DFT results

Compound	Symmetry	Case	expt.	Functional	Remark	Result
rutile (titanium(IV) oxide)	-	-1.5% biaxial strain in the (001) plane	unstrained TiO2 (anatase, I41/amd): hole mass 0.8 m_e	GFN1-xTB (tight binding)	-	harmonic average of the effective mass of holes over crystal directions 0.806 mₑ; energy relative to the unstrained structure 3.359 meV atom⁻¹; mean biaxial stress (tension positive) -3.978 GPa
rutile HfO2	P42/mnm	-0.8% biaxial strain in the (001) plane	unstrained HfO2 (P21/c): highest zone-centre phonon 773 cm⁻¹ (Raman scattering)	DFT-PBEsol	without LO-TO splitting	maximum zone-center phonon frequency (no LO-TO splitting) 813 cm⁻¹